First-principles data

Formula, Symmetry, Method, Heyd–Scuseria–Ernzerhof (HSE06) energy gap Eg [eV], lab value
SrEu(CO3)2, "Pm, #6", HSE06, 3.06, -
CoTeO4, "I41md, #109", HSE06, 0.53, "CoTeO4 (dirutile-type monoclinic, P21/c): band gap = 2.42 eV (optical absorption spectroscopy)"
Ni7O8, "P21/m, #11", HSE06, 1.41, -
titanium(III) oxide, "C2/c, #15", HSE06, 1.90, Ti2O3 (phase not stated): band gap = 0.2 eV (semiconducting phase below 390 K)
CsCoS2, "Immm, #71", HSE06, 1.12, -
Sr3Fe2O5Cl2, "I4/mmm, #139", HSE06, 3.67, band gap = 2.2 eV (ellipsometry)
Co3O5, P-1, HSE06, 1.73, -
Ba3Fe2RuO9, R3m, HSE06, 2.20, -